First-principles data

GaBAs2 [P-4m2], at 4 GPa by PBE -> hole effective mass m$_h$* harmonically averaged over directions 0.163 m_0
C1 Ge3 [P3m1, no. 156] by r2SCAN -> cell volume per atom 17.2 Å^3/atom
Mo1 Se1 Te1, isolated sheet by HSEsol (remark: doubtful) -> IP 6.00 eV
Al1 Gd1 O3 [P3m1, no. 156] by rigid-ion Morse (force field) (remark: doubtful: it relaxed to a cell whose proportions differ from the given one's by over 8%) -> cell volume per atom 11.9 Å^3/atom; vs experiment: Al1 Gd1 O3 (Pnma): volume = 10.38 Å³/atom (295 K, diffraction)
As3 B4 In2 P3 [Amm2, no. 38] by LDA -> theoretical energy gap 0.00 eV
Ag1 Br4 Cu3 [P-43m, no. 215] by PBEsol -> formation enthalpy -0.34 eV per atom
β-brass (CuZn) by LDA -> density of states N(E) averaged over approximately E$_F$ ± 0.2 eV 0.238 states/eV per atom, average band velocity magnitude at E$_F$ 13.71 10⁵ m/s, G$_{Hill}$ 38.27 GPa, Young's modulus (Voigt–Reuss–Hill average) 105.9 GPa, elastic modulus C$_{11}$ 157.8 GPa, elastic modulus C$_{12}$ 147.5 GPa; vs experiment: shear modulus = 36.9 GPa (298 K, Hill average of single-crystal elastic constants, ultrasonic), C11 = 129 GPa, C12 = 109.7 GPa (single crystal); CuZn (bcc): Young's modulus = 98.067 GPa (polycrystal)
As1 Ga2 P1 [P3m1, no. 156] by PBE0 -> theoretical smallest direct gap 2.187 eV; vs experiment: GaP0.5As0.5 (alloy, F-43m): smallest direct gap = 2.04 eV (polycrystal, 1e+17 carriers per cm³, 300 K, electroreflectance)
Cd4 S1 Se1 Te2 [Pm, no. 6] by optB88-vdW -> formation enthalpy -0.58 eV per atom
Ag1 Au1 Pd6 Sn4 [C2/m, no. 12] by PBE -> density of states N(E) averaged over approximately E$_F$ ± 0.4 eV 0.332 states/eV per atom
Nb2 O8 V1 W1 [C2/m, no. 12], +1.6% biaxial strain in (100), no Poisson relaxation by PBE (remark: not the ground state) -> density of states N(E) averaged over approximately E$_F$ ± 0.4 eV 0.567 states/eV per atom, spin polarization ratio near the Fermi energy 12.45 %, maximum site-projected spin moment 1.611 Bohr magnetons, strain energy 7.585 meV per atom, average in-plane stress (σ$_{xx}$ + σ$_{yy}$)/2 (tensile > 0) 6.389 GPa
InGa2As2Sb [I-4m2], +2.4% shear strain between [110] and [001] by PET-OMat-S (machine-learned potential) -> strain energy 1.823 meV per atom, σ$_{shear}$ 0.886 GPa
N5 Nb3 Zr2 [R-3m, no. 166] by PBE (remark: doubtful) -> density of states N(E) averaged over approximately E$_F$ ± 0.2 eV 0.467 states/eV per atom
Ge1 O8 Sn3 [Pmmm, no. 47] by PBE0@PBE -> theoretical energy gap 2.87 eV
Ge1 I4 Zn1, isolated sheet by PET-OMat-S (machine-learned potential) -> lowest optical phonon frequency at Γ (imaginary shown as negative) 25.36 1/cm
Ag1 Cl2 Li1 [R-3m, no. 166] by PBE+D3(BJ) -> elastic modulus C$_{13}$ 35.62 GPa, elastic modulus C$_{33}$ 67.03 GPa, elastic modulus C$_{44}$ 16.04 GPa, polycrystalline Poisson's ratio ν (Hill average) 0.351, longitudinal sound velocity v$_l$ (polycrystalline) 3.809 km/s, isotropic aggregate V$_S$ 1.824 km/s
Al1 B6 Sb7 [Cm, no. 8], -2.4% strain applied along the [100] axis by PBE -> largest Sb–ligand distance in the first coordination shell 2.594 Å, mean transverse normal strain 0.602 %
Al4 Ga1 N5 [Imm2, no. 44] by HSE06@PBE -> theoretical energy gap 4.44 eV
Hf1 S4 Sn1 [P3m1, no. 156], +2% biaxial strain in (0001), no Poisson relaxation by GW (G0W0 from LDA) -> theoretical energy gap 1.99 eV
YSc3GaN5 [I4mm] by PBEsol (remark: without LO-TO splitting) -> highest phonon wavenumber at q = 0 (without LO–TO splitting) 736 1/cm
Al1 As3 Ga1 In2 Sb1 [Pmm2, no. 25], -1% strain applied along the [010] axis by PW91 -> strain energy 0.641 meV per atom, uniaxial stress σ (positive in tension) -0.750 GPa
As1 Ga4 [P-43m, no. 215] by rev-vdW-DF2 -> formation enthalpy 0.15 eV per atom
Al3 Ga1 O6 [R-3, no. 148], +2% strain applied along the [11-20] axis by PBE -> m$_e$* 0.35 m_0
Al1 Ga1 O6 Sc2 [R3, no. 146] by PBE -> m$_e$* 0.61 m_0
Sc2In3Al3N8 [Cmm2] by PET-OMAD-S (machine-learned potential) -> bulk modulus B 156 GPa
O6 Si2 Ti1 [C222, no. 21] by HSEsol -> theoretical smallest direct gap 6.065 eV
Ba1 Ca1 O6 Ti2 [P4/mmm, no. 123], +3% equibiaxial strain in (110) by GLLB-SC -> hole effective mass m$_h$* harmonically averaged over directions 1.490 m_0
α-WO$_3$ [P4/nmm, no. 129], -3% equibiaxial strain in (110) by MACE-MPA-0 (machine-learned potential) -> lowest optical phonon frequency at Γ (imaginary shown as negative) -178.1 1/cm
Co1 Fe2 Pd1 [P4/mmm, no. 123] by PBE -> density of states at the Fermi energy 0.999 states/eV per atom, spin polarization ratio near the Fermi energy -69.44 %, maximum site-projected spin moment 2.791 Bohr magnetons
Se4 Ta3 Te4 W1 [P3m1, no. 156], +1.5% strain along [0001], no Poisson relaxation by rVV10 -> theoretical energy gap 0.00 eV
Cd2 Hg1 S4 Zn1 [P3m1, no. 156], +0.8% equibiaxial strain in (0001) by r2SCAN -> hole effective mass m$_h$* harmonically averaged over directions 0.342 m_0, strain energy 0.770 meV per atom, average in-plane stress (σ$_{xx}$ + σ$_{yy}$)/2 (tensile > 0) 0.767 GPa
Al3 As2 In1 Sb2 [Pmm2, no. 25] by HSE06 -> theoretical smallest direct gap 1.153 eV